{"formula": "orthorhombic WO3", "sg": "Pmn21", "xc": "HSE", "calculated E_g^dir [eV]": 3.91, "experiment": "WO3 (P21/c): smallest direct gap = 3.5 eV (direct optical gap, photoelectrochemical)"}
{"formula": "Li2HoYTe4", "sg": "P3m1", "xc": "HSE", "remark": "4f levels left out", "calculated E_g^dir [eV]": 2.91, "calculated band gap with SOC [eV]": 1.69}
{"formula": "In3Mo2Te4Se3", "sg": "P-6", "xc": "HSE", "calculated E_g^dir [eV]": 1.41, "calculated band gap with SOC [eV]": 0.97}
{"formula": "rhombohedral MgAl2ZrN4", "sg": "R-3m", "xc": "HSE", "calculated E_g^dir [eV]": 3.10, "calculated band gap with SOC [eV]": 2.70}
{"formula": "monoclinic Gd(OH)Se", "sg": "P21/m", "xc": "HSE", "calculated E_g^dir [eV]": 3.79, "calculated band gap with SOC [eV]": 3.03}
{"formula": "wurtzite GaAs", "sg": "P63mc", "xc": "SCAN", "calculated E_g^dir [eV]": 0.70, "experiment": "GaAs (zincblende, F-43m): band gap = 1.42 eV (300 K, spectroscopic ellipsometry)"}
{"formula": "monoclinic AgScV2O7", "sg": "P21/c", "xc": "HSE", "calculated E_g^dir [eV]": 4.43, "mass density [g/cc]": 3.63, "formation energy ΔE_cp relative to the most competing phases [meV per atom]": 35}
{"formula": "α-Zn2V2O7", "sg": "C2/c", "xc": "HSE", "calculated E_g^dir [eV]": 4.10}
{"formula": "monoclinic Tl3PmCl6", "sg": "P21/c", "xc": "HSE", "remark": "4f levels left out", "calculated E_g^dir [eV]": 4.78, "calculated band gap with SOC [eV]": 4.49}
{"formula": "AgBeGaTe3", "sg": "Cm", "xc": "HSE", "calculated E_g^dir [eV]": 0.76, "calculated band gap with SOC [eV]": 0.66}
{"formula": "alpha-Ga2O3", "sg": "R-3c", "xc": "HSE", "calculated E_g^dir [eV]": 4.89, "calculated band gap with SOC [eV]": 4.64, "mass density [g/cc]": 6.47, "formation energy ΔE_cp relative to the most competing phases [meV per atom]": 29, "experiment": "smallest direct gap = 5.32 eV (corundum), band gap = 5.1 eV (α, corundum), density = 6.4762 g/cm³ (α (corundum), 297 K, X-ray density)"}
{"formula": "orthorhombic AlCrTa2O8", "sg": "Cmm2", "xc": "PBE0", "calculated E_g^dir [eV]": 5.09, "mass density [g/cc]": 7.46, "formation energy ΔE_cp relative to the most competing phases [meV per atom]": 21}
{"formula": "rhombohedral SiC", "sg": "R3m", "xc": "HSE", "calculated E_g^dir [eV]": 4.29, "experiment": "SiC (cubic, F-43m): smallest direct gap = 6.0 eV (300 K)"}
{"formula": "YUO4", "sg": "R-3m", "xc": "HSE", "calculated E_g^dir [eV]": 2.87}
{"formula": "monoclinic ordered In0.5Al0.5Cl2", "sg": "P21/c", "xc": "HSE", "calculated E_g^dir [eV]": 5.00, "calculated band gap with SOC [eV]": 4.94}
{"formula": "M-type GdTaO4", "sg": "C2/c", "xc": "HSE", "calculated E_g^dir [eV]": 5.86}
{"formula": "orthorhombic K2Pt2V2OS7", "sg": "Pmn21", "xc": "r2SCAN+rVV10", "calculated E_g^dir [eV]": 1.49}
{"formula": "trigonal CdAs2O6", "sg": "P-31m", "xc": "HSE", "calculated E_g^dir [eV]": 4.72, "calculated band gap with SOC [eV]": 4.24}
{"formula": "cubic Tl2AgAlF6", "sg": "Fm-3m", "xc": "HSE", "calculated E_g^dir [eV]": 5.02, "calculated band gap with SOC [eV]": 4.80, "mass density [g/cc]": 6.87, "formation energy ΔE_cp relative to the most competing phases [meV per atom]": -17}
{"formula": "LaYI2Cl4", "sg": "Amm2", "xc": "HSE", "calculated E_g^dir [eV]": 3.74, "mass density [g/cc]": 3.89, "formation energy ΔE_cp relative to the most competing phases [meV per atom]": 69}
{"formula": "orthorhombic Ba2ZnS3", "sg": "Pnma", "xc": "HSE", "calculated E_g^dir [eV]": 3.03, "calculated band gap with SOC [eV]": 2.99, "experiment": "band gap = 3.18 eV (powder, optical absorption spectrum)"}
{"formula": "tetragonal KGd3O4Br2", "sg": "P4/mmm", "xc": "HSE", "calculated E_g^dir [eV]": 3.49, "calculated band gap with SOC [eV]": 2.76}
{"formula": "tetragonal Si15C13O4", "sg": "I-4m2", "xc": "HSE", "calculated E_g^dir [eV]": 2.56}
{"formula": "CaBe11Se12", "sg": "R-3c", "xc": "HSE", "calculated E_g^dir [eV]": 3.09, "mass density [g/cc]": 4.05, "formation energy ΔE_cp relative to the most competing phases [meV per atom]": 490}
{"formula": "rhombohedral perovskite BiAlO3", "xc": "HSE", "calculated E_g^dir [eV]": 4.14}
{"formula": "orthorhombic ordered In0.5Al1.5O3", "sg": "Pna21", "xc": "HSE", "calculated E_g^dir [eV]": 5.18, "calculated band gap with SOC [eV]": 5.18}
{"formula": "monoclinic Na6(BO4)(BO3)", "sg": "P21", "xc": "HSE", "calculated E_g^dir [eV]": 5.14, "mass density [g/cc]": 2.50, "formation energy ΔE_cp relative to the most competing phases [meV per atom]": 45}
{"formula": "tetragonal LiTlCuInS4", "sg": "I-4", "xc": "HSE", "calculated E_g^dir [eV]": 1.25, "calculated band gap with SOC [eV]": 1.26}
{"formula": "NaGaTe2", "sg": "I4/mcm", "xc": "HSE", "calculated E_g^dir [eV]": 1.04, "calculated band gap with SOC [eV]": 0.76}
{"formula": "cubic Th3Ni3Sb4", "sg": "I-43d", "xc": "HSE", "calculated E_g^dir [eV]": 1.19}
{"formula": "Mg4HgAl2Se8", "sg": "P2", "xc": "HSE", "calculated E_g^dir [eV]": 2.49, "calculated band gap with SOC [eV]": 2.40}
{"formula": "TlAsO2", "sg": "Pbcm", "xc": "HSE", "calculated E_g^dir [eV]": 3.22, "calculated band gap with SOC [eV]": 3.09}